Calculated properties

CdBe3S4 (P-43m) (on the lattice of Be3ZnS4) was studied in DD-r2SCANH, where its theoretical Eg^dir equals 4.492 eV.

Within DFT-r2SCAN, CdZnP8 (P-1) (on the lattice of ZnCdAs8) is found to have a theoretical Eg^dir of 1.119 eV.

CsTaCl6 (cesium hexachlorotantalate) (C2/m) was studied in DFT (LDA), where its theoretical Eg^dir equals 2.766 eV.

Within DD-PBE0, BaSrRhH5 (Imm2) (-1.2% uniaxial strain along [100]) is found to have a theoretical Eg^dir of 1.161 eV.

Within optB88-vdW, Mg2Ba2AsSbF2 (P4mm) is found to have a theoretical Eg^dir of 1.371 eV.

Within vdW-DF-C09, AuCuRb2I6 (I4/mmm) (remark: doubtful: the gap is so narrow that the bands may be crossed or inverted) is found to have a theoretical Eg^dir of 0.153 eV.

Within DFT-PBEsol, Na3AlF6 (I4/mmm) (at 20 GPa) is found to have a theoretical Eg^dir of 5.835 eV.

Pt3SnS3Se5 (Pm) (-1% biaxial strain in the (001) plane) was studied in HSE06+D3(BJ), where its theoretical Eg^dir equals 1.467 eV.

Within GW (G0W0 from HSE06), Cs3AlF6 (I4/mmm) is found to have a theoretical Eg^dir of 9.729 eV.

InAu2LaO4 (C2/m) was studied in DFT-HSE06, where its theoretical Eg^dir equals 2.570 eV.

Within HSE06+D3(BJ), C4H4GaI3N2 (P-1) (-1.2% biaxial strain in the (010) plane) is found to have a theoretical Eg^dir of 3.322 eV.

Within N12-SX, monoclinic AgCNS is found to have a theoretical Eg^dir of 3.731 eV.

AlIn7N8 (Amm2) was studied in HSE12, where its theoretical Eg^dir equals 1.278 eV.

Li2O (lithium oxide) (Pnma) was studied in MN15, where its theoretical Eg^dir equals 9.339 eV.

Within r2SCAN+D3(BJ), CH7P7Se4 (Pc) is found to have a theoretical Eg^dir of 1.188 eV.

N (C2/m) (at 1.5 GPa) was studied in HSE06+D3, where its theoretical Eg^dir equals 9.355 eV. When N2 (Pa-3) is measured, the optical gap is 8.5 eV (film, 6 K, VUV absorption).

Al2Ga2Lu3N7 (R3m) was studied in DD-r2SCANH+SOC, where its theoretical Eg^dir equals 2.329 eV.

Ba3Sc4O9 (R-3) was studied in PBEsol0, where its theoretical Eg^dir equals 6.028 eV.

Within N12, CClN (I4mm) is found to have a theoretical Eg^dir of 5.962 eV.

Within evGW0@r2SCAN, In2YRbI6 (R3) is found to have a theoretical Eg^dir of 4.609 eV.

SnMoTiS6 (R3) was studied in BEEF-vdW, where its theoretical Eg^dir equals 0.322 eV.

CdIn2O4 (cadmium indate) (R3m) (on the lattice of CdGa2O4) was studied in DFT-HSE06, where its theoretical Eg^dir equals 2.558 eV.

ZrMgLiNaSe4 (P2/m) (-0.5% uniaxial strain along [100]) was studied in DFT-HSE06, where its theoretical Eg^dir equals 1.321 eV, its direction-averaged hole mass mh (harmonic mean) equals 0.465 m0, its total energy per atom referenced to zero strain equals 0.147 meV per atom and its stress along the uniaxial loading direction (positive for tension) equals -0.407 GPa.

CuLi4Br5 (R3m) (+2% uniaxial strain along [11-20]) was studied in SCAN, where its theoretical Eg^dir equals 1.904 eV.